DFT results

| Compound | Symmetry | System | Method | Mean atomic volume [Å3/atom] | measured |
|---|---|---|---|---|---|
| orthorhombic Bi2Se3 | Pnma | -1.5% biaxial strain in the (001) plane | r²SCAN | 29.1 | unstrained Bi2Se3 (Pnma): volume = 28.11 Å³/atom (diffraction) |
| Ca2IrO4 | I4/mmm, tetragonal | - | MACE-MPA-0 (machine-learned potential) | 13.1 | Ca2IrO4 (P-62m): volume = 11.70 Å³/atom (diffraction) |
| Be2CdZnSe4 | I-42m, tetragonal | - | PET-OMat-S (machine-learned potential) | 21.7 | - |
| TiNi5 | Cmmm, orthorhombic | -0.75% biaxial strain in the (001) plane | GGA-PBEsol | 10.9 | - |
| Rh7Cd | Fm-3m | - | GFN1-xTB (tight binding) | 14.3 | - |
| Y5Ti3N8 | R-3m | +0.8% uniaxial strain along [1-100] | GGA-PBEsol | 12.2 | - |
| Au2CdGeSe2Te2 | Fmm2, orthorhombic | - | GGA-PBEsol | 28.2 | - |
| In5SbTe9 | P31m | - | DFT-LDA | 30.2 | - |